Simulation summary

2H-zinc sulphide, (101̄0) biaxial strain, ε = -0.75% by DFT (PBEsol) -> volume 19.1 Å³/atom [measured: unstrained ZnS (P63mc): volume = 19.81 Å³/atom (diffraction)]
CuAu-ordered In₀.₅Ga₀.₅P (space group P4̄m2) by GFN1-xTB (tight binding) -> volume 24.1 Å³/atom
alpha-silicon nitride, (112̄0) biaxial strain, ε = -1.5% by PET-OMAD-S (machine-learned potential) -> volume 10.3 Å³/atom [measured: unstrained Si3N4 (P31c): volume = 10.49 Å³/atom (diffraction)]
SbAsSeTe2, sheet by HSE06 hybrid DFT (remark: doubtful) -> electron affinity 3.99 eV
rhombohedral SrSc₂B₂O₇ (space group R32) by DFT (PBEsol) -> formation energy -3.02 eV/atom
BaAl4 (space group I4/mmm) by PBE+D3(BJ) -> volume 22.9 Å³/atom
trigonal Ba₂TiNbSe₆ (space group P3̄m1) by DFT-LDA -> volume 24.5 Å³/atom
monoclinic RuV₃O₉ (space group C2/c) by PBE+U -> lattice constant a 14.43 Å, lattice constant b 7.065 Å, lattice constant c 10.29 Å, β of the conventional cell 126.2 °
B2 AuZn (space group Pm3̄m) by DFT (PBEsol) -> density 14.21 g/cm³, mean distance to the nearest neighbour 2.710 Å, lattice constant a 3.130 Å, mean distance from the Au site to its 8 nearest neighbours 2.710 Å [measured: a = 3.157 Å (CsCl type)]
MgCd2ZnO4 (space group P3m1) by DFT (PBEsol) -> hole mass (harmonic mean over directions) 0.276 m_e
NbReB (space group Fmmm) by DFT (PBE) -> longest distance from Nb to its first shell of neighbours 3.085 Å
4H-SiC (space group P63mc), -2.4% biaxial strain in the (0001) plane by DFT (PBE) -> electron effective mass 0.35 m_e [measured: unstrained SiC (4H, P63mc): electron mass = 0.36 m_e (300 K)]
orthorhombic PtCr₂O₄ (space group Imma) by PBE+U -> lattice constant a 6.246 Å, lattice constant b 6.858 Å, lattice constant c 7.602 Å
tetragonal ordered AlAs₀.₅P₀.₅ (space group P4̄m2) by PET-OMAD-S (machine-learned potential) -> volume 21.6 Å³/atom
monoclinic BaNiGaF₇ (space group C2/c) by PBE+U -> magnetic moment 0.20 μB/atom
A-type Y2O3 (space group P-3m1), at 10 GPa by DFT (PBE) -> volume 12.9 Å³/atom [measured: Y2O3 (Ia-3) at ambient pressure: volume = 14.87 Å³/atom (diffraction)]
tetragonal ordered LiCl₀.₈Br₀.₂ (space group I4/mmm) by PBEsol0 -> calculated band gap 7.72 eV
rhombohedral LuV (space group R3̄m), in the unit cell of ScV by DFT (PBE) (remark: doubtful) -> calculated band gap 0.00 eV
triclinic Ca₂YV₃O₈ (space group P1̄) by PBE+U -> volume 12.9 Å³/atom
Sn3S5Se (space group P3m1) by r²SCAN+rVV10 -> hole mass (harmonic mean over directions) 0.557 m_e
CaF2-type nickel disilicide, under +1.5% shear between [001] and [110] by GFN1-xTB (tight binding) -> energy relative to the unstrained cell 0.143 meV/atom, shear stress 0.236 GPa
orthorhombic PtSn₄ (space group Ccce) by r2SCAN meta-GGA -> density of states within about 0.2 eV of the Fermi level 0.307 states/eV per atom
Ti4CN3 (space group C2/m) by DFT (PBE) -> lattice constant a 10.02 Å, lattice constant b 3.016 Å, lattice constant c 5.226 Å, density 5.242 g/cm³, mean distance to the nearest neighbour 2.123 Å, β of the conventional cell 99.99 °
chalcopyrite beryllium silicon nitride, uniaxial [001] strain of +1.6% by mBJ (remark: doubtful) -> hole mass (harmonic mean over directions) 0.771 m_e
tetragonal yttrium niobate (space group I4̄m2), uniaxial [110] strain of +2% by r2SCAN meta-GGA -> calculated smallest direct gap 2.640 eV [measured: unstrained YNbO4 (C2/c): band gap = 4.1 eV (powder, absorption edge and luminescence excitation)]
antifluorite potassium selenide (space group Fm3̄m), in the unit cell of K₂S by r²SCAN+D3(BJ) -> calculated smallest direct gap 3.106 eV
Mn2FeNi3 (space group Pmmm), -2% uniaxial strain along [100] by DFT (PBEsol) -> volume 10.4 Å³/atom
Al6P2NAs3 (space group P31m) by MACE-MPA-0 (machine-learned potential) -> bulk modulus 86 GPa
cubic NaBaZrBiO₆ (space group F4̄3m), (001) biaxial strain, ε = -0.5% by DFT (PBEsol) -> calculated smallest direct gap 1.526 eV
hexagonal YPt₅ (space group P6/mmm) by DFT-LDA -> density of states within about 0.2 eV of the Fermi level 0.717 states/eV per atom
MgZnO2 (space group R-3m), -0.75% uniaxial strain along [0001] by HSE06@PBE -> calculated band gap 4.51 eV [measured: Mg0.5Zn0.5O (alloy): band gap = 4.5 eV (film, metastable solid solution)]
hexagonal ordered Ta₀.₅Nb₀.₅C (space group P6̄) by PET-OMat-S (machine-learned potential) -> elastic constant C44 116.8 GPa, Poisson's ratio (Hill average) 0.296, longitudinal speed of sound in a polycrystal 6.340 km/s, transverse speed of sound in a polycrystal 3.415 km/s, elastic Debye temperature 490.8 K